Calculated properties

crystal  symmetry  system  theory  remark  calculated smallest direct gap [eV]  experiment
Zr2Sn2S7Se  P3m1  at 1 GPa  HSE06@PBE  -  2.152  -
CdCl2  P-4m2  -  DFT (LDA)  doubtful: it relaxed to a cell whose proportions differ from the given one's by over 8%  2.589  CdCl2 (R-3m): band gap = 6.4 eV (single crystal, near-normal-incidence reflectance)